First-principles data

Sulfur-site phosphorus in hexagonal TaMoS<sub>2</sub>Se<sub>2</sub> [P-6m2, hexagonal] (1 in 8) was studied in PBE+D3(BJ), where its lattice parameter a equals 3.293 Å, its unit-cell edge length c equals 12.20 Å, its mean dopant–neighbour distance over the 3 closest atoms equals 2.446 Å and its change in average atomic volume equals -0.800 %.
The (010) surface of HfTiSi2 [Pmn21] (13.3 Å film) was studied in PBE (remark: doubtful: it includes the strain energy of another functional's geometry), where its surface energy per unit area equals 2.6 J/m².
Within PBEsol, orthorhombic ordered Ge<sub>0.5</sub>Si<sub>0.5</sub>O<sub>2</sub> [C222<sub>1</sub>, orthorhombic] is found to have an ε<sub>s</sub> of 5.
The (100) surface of Co2GeSi [C2/m] (17.3 Å film) was studied in PBEsol (remark: doubtful: it includes the strain energy of another functional's geometry), where its surface energy per unit area equals 2.0 J/m².
hexagonal ordered Hg<sub>0.5</sub>Zn<sub>0.5</sub>Se [P6<sub>3</sub>mc, hexagonal] was studied in PET-MAD-S 1.6 (machine-learned potential) (remark: without LO-TO splitting), where its highest phonon wavenumber at q = 0 (without LO–TO splitting) equals 224 cm⁻¹.
Within PBE, wurtzite gallium phosphide is found to have a calculated band gap of 1.3 eV. Experiment gives GaP (wurtzite, P63mc) a band gap of 2.13 eV (nanostructure, 4 K).
monoclinic Pb<sub>2</sub>SnGeS<sub>4</sub> [Pm, monoclinic] was studied in LDA, where its hole effective mass (harmonic mean over directions) equals 0.612 m0.
Germanium-site bismuth in cubic germanium nitride (Ge<sub>3</sub>N<sub>4</sub>) [I-43d, cubic] (16.7% Bi) was studied in SCAN (remark: doubtful), where its net magnetic moment of the simulation cell (spin only) equals 0.428 Bohr magnetons and its highest spin magnetic moment among all atomic sites equals 0.072 Bohr magnetons.
Within LDA, the (11-20) surface plane of trigonal GaAlPAs [P3m1, trigonal] (9.8 Å film) is found to have a calculated lowest direct bandgap of 1.452 eV.
A neutral vacancy on the sulfur sublattice in 2H-molybdenum disulphide [P6<sub>3</sub>/mmc, hexagonal] (under +1.5% of biaxial strain in the (0001) plane, 24-atom cell) was studied in HSE06@PBE, where its calculated largest spacing between adjacent energy levels near the Fermi level equals 0.625 eV and its calculated energy separation between the highest filled and lowest empty states equals 0.625 eV.
Within r²SCAN+rVV10, rhombohedral bismuth(III) sulfide (Bi<sub>2</sub>S<sub>3</sub>) [R-3m, rhombohedral] is found to have an atomic volume of 26 Å3/atom. In the lab, Bi2S3 (Pnma) shows a volume of 25.36 Å³/atom (diffraction).
Within PBEsol, orthorhombic In<sub>2</sub>Ga<sub>2</sub>TeSe<sub>3</sub> [Fmm2, orthorhombic] is found to have a mean nearest-neighbour (NN) distance of tellurium for a coordination number of 2 of 2.637 Å.
The (11-20) surface plane of rhombohedral ordered Sn<sub>0.25</sub>Si<sub>0.75</sub> [R3m, rhombohedral] (12.2 Å film, hydrogen-capped) was studied in HSE06, where its valence band maximum below the vacuum level equals 4.9 eV.
orthorhombic Rh<sub>2</sub>Co<sub>2</sub>NiPtAl<sub>6</sub> [Imm2, orthorhombic] was studied in WC, where its calculated band gap equals 0.0 eV.
Within PBE, arsenic-site antimony in zinc-blende aluminum arsenide [F-43m, cubic] (1 in 16) is found to have a lattice parameter a of 5.764 Å, a mean dopant–neighbour distance over the 4 closest atoms of 2.633 Å and a change in average atomic volume of 1.587 %.
Within PBEsol, RuIr2Si6 [I4/mmm] is found to have a formation enthalpy of -0.5 eV atom⁻¹.
The (100) surface plane of tetragonal ordered CdS<sub>0.6</sub>Te<sub>0.4</sub> [I-4m2, tetragonal] (8.8 Å film) was studied in PBE, where its average nearest-neighbor distance equals 2.610 Å, its z<sub>max</sub> − z<sub>min</sub> of the slab's atomic positions equals 7.470 Å and its minimum atomic pair distance r<sub>min</sub> equals 2.508 Å.
orthorhombic germanium selenide was studied in rev-vdW-DF2, where its m<sub>e</sub>* equals 0.24 m0.
The (010) surface plane of monoclinic ordered In<sub>0.25</sub>Al<sub>0.75</sub>As [Cm, monoclinic] (4.1 Å film) was studied in HSE06@PBE, where its calculated lowest direct bandgap equals 2.679 eV.
Within PBEsol, the (100) surface plane of orthorhombic Ga<sub>3</sub>AsSb<sub>2</sub> [Imm2, orthorhombic] (8.4 Å film) is found to have a valence band maximum below the vacuum level of 4.7 eV.
Sulfur-site phosphorus in galena (lead(II) sulfide) [Fm-3m, cubic] (1 in 16) was studied in PET-OMat-S (machine-learned potential), where its ΔE<sub>sub</sub> equals 1.6 eV.
monoclinic aluminum tantalate (AlTaO<sub>4</sub>) [C2/m, monoclinic] was studied in WC, where its calculated lowest direct bandgap equals 4.383 eV.
Within PET-OMAD-S (machine-learned potential), an isolated sheet of Sn<sub>4</sub>S<sub>4</sub>Te<sub>3</sub>Se (remark: doubtful: the cell and its end members may not have kept one structure) is found to have a mixing energy relative to isostructural SnSSe and SnSTe sheets of 2.264 meV per atom.
Hf3MoN4 [Pmn21] was studied in r2SCAN, where its DOS near E<sub>F</sub> (about ±0.4 eV) equals 0.338 states/eV per atom.